Task: estimate the PBEsol result for Ca4Bi4O8IBr3 (Cm) (-1% biaxial strain in the (010) plane).
Answer: volume per atom 19.5 Å³ per atom

Task: estimate the r2SCAN result for trigonal cesium hexachlorocerate(IV) (No. 164).
Answer: volume per atom 33.0 Å³ per atom
Measurements on Cs2CeCl6 (P-3m1) find a volume of 32.48 Å³/atom (diffraction).

Task: estimate the r2SCAN+D4 result for orthorhombic ordered Mg$_{0.25}$Cd$_{0.75}$O (No. 65) (Cmmm site ordering).
Answer: volume per atom 12.1 Å³ per atom

Q: What does MACE-MPA-0 (machine-learned potential) give for orthorhombic AuSi$_{2}$ (No. 61)?
A: The volume per atom is 17.6 Å³ per atom.

Task: estimate the r2SCAN result for cubic MgMnIrPt (No. 216) (remark: not the ground state).
Answer: volume per atom 14.7 Å³ per atom

Q: What does PBEsol give for cubic UCo$_{2}$ (No. 227)?
A: The volume per atom is 13.1 Å³ per atom.
In experiments on it, the volume is 14.16 Å³/atom (diffraction).

Q: What does PBEsol give for monoclinic Ba$_{4}$AgP (No. 10)?
A: The volume per atom is 47.8 Å³ per atom.

Task: estimate the PET-MAD-S 1.6 (machine-learned potential) result for PbTi3O7 (P21/m) (-2% uniaxial strain along [100]).
Answer: volume per atom 12.0 Å³ per atom

Q: What does PBEsol give for A15 V3Au (Pm-3n)?
A: The volume per atom is 13.9 Å³ per atom.
Measurements on V3Au (Pm-3m) find a volume of 15.57 Å³/atom (diffraction).

Task: estimate the PBEsol result for Hf2FeIr2CoGa2 (P-4m2).
Answer: volume per atom 14.4 Å³ per atom

Q: What does MS1 give for CoNi2Zn (P4/mmm)?
A: The volume per atom is 11.1 Å³ per atom.

Q: What does PET-OMAD-S+D3(BJ) (machine-learned potential) give for orthorhombic C$_{2}$N$_{2}$Te$_{2}$ (No. 19) (under an applied pressure of 4 GPa) (remark: doubtful: it relaxed to a cell whose proportions differ from the given one's by over 8%)?
A: The volume per atom is 18.1 Å³ per atom.

Q: What does Stillinger-Weber (force field) give for orthorhombic ordered Cd$_{0.2}$Hg$_{0.8}$Se$_{0.2}$Te$_{0.8}$ (No. 44) (-1% (001) biaxial strain)?
A: The volume per atom is 32.2 Å³ per atom.

Task: estimate the HSE06+D3(BJ) result for rhombohedral rhenium hexafluoride (No. 148) (under an applied pressure of 1 GPa).
Answer: volume per atom 13.9 Å³ per atom

Task: estimate the HSE06 result for monoclinic Sc$_{2}$YAlN$_{4}$ (No. 8).
Answer: volume per atom 11.7 Å³ per atom

Q: What does r2SCAN give for orthorhombic Zr$_{2}$Co$_{2}$Ni (No. 71) (-1.6% (001) biaxial strain)?
A: The volume per atom is 14.7 Å³ per atom.

Q: What does PET-OMAD-S (machine-learned potential) give for cooperite (platinum monosulfide) (-1.5% (001) biaxial strain)?
A: The volume per atom is 18.0 Å³ per atom.
As measured, unstrained PtS (P42/mmc) has a volume of 18.36 Å³/atom (diffraction).

Q: What does PBEsol give for tetragonal ReNi$_{4}$ (No. 87)?
A: The volume per atom is 11.1 Å³ per atom.

Q: What does AM05 give for hexagonal KCoO$_{2}$ (No. 194)?
A: The volume per atom is 10.9 Å³ per atom.
In the lab, KCoO2 (P4/nmm) shows a volume of 14.36 Å³/atom (diffraction).

Task: estimate the PET-OMat-S (machine-learned potential) result for tetragonal Fe$_{5}$CoPd$_{2}$Ni$_{2}$ (No. 123) (+2% (001) biaxial strain).
Answer: volume per atom 12.5 Å³ per atom

Task: estimate the GFN1-xTB (tight binding) result for trigonal GaAl$_{5}$P$_{5}$As (No. 156) (-3.6% (0001) biaxial strain).
Answer: volume per atom 20.5 Å³ per atom

Q: What does HSE06 give for tetragonal Sc$_{3}$B$_{2}$N$_{5}$ (No. 119)?
A: The volume per atom is 10.4 Å³ per atom.

Task: estimate the HSE06 result for rock-salt TlCl (Fm-3m) (+2% biaxial strain in the (110) plane).
Answer: volume per atom 35.2 Å³ per atom
In experiments on unstrained TlCl (Pm-3m), the volume is 29.68 Å³/atom (diffraction).

Q: What does PBEsol give for tetragonal Ti$_{5}$ZnSn$_{2}$ (No. 139)?
A: The volume per atom is 17.2 Å³ per atom.

Q: What does AM05 give for BaMoSe3 (Pm-3m)?
A: The volume per atom is 24.8 Å³ per atom.

Q: What does MACE-MPA-0 (machine-learned potential) give for In2PbMnCl6 (R-3)?
A: The volume per atom is 30.4 Å³ per atom.

Q: What does PET-MAD-S 1.6 (machine-learned potential) give for orthorhombic Cs$_{2}$ZnSi (No. 63) (-3% (001) biaxial strain)?
A: The volume per atom is 36.5 Å³ per atom.

Q: What does PBEsol give for cubic Ta2PbKO6 (Fm-3m, no. 225) (-1% uniaxial strain along [110])?
A: The volume per atom is 12.9 Å³ per atom.

Task: estimate the r2SCAN result for Mg2ZrTiO6 (R3) (-2.4% biaxial strain in the (11-20) plane).
Answer: volume per atom 10.5 Å³ per atom

Task: estimate the r2SCAN+D3(BJ) result for monoclinic PNO$_{2}$F$_{6}$ (No. 12) (remark: doubtful).
Answer: volume per atom 11.3 Å³ per atom

Task: estimate the LDA result for Fe4CoPd2Ni (I4/mmm) (-1.2% biaxial strain in the (001) plane).
Answer: volume per atom 11.4 Å³ per atom

Q: What does r2SCAN give for Au5In2Sb2 (P-3m1)?
A: The volume per atom is 22.7 Å³ per atom.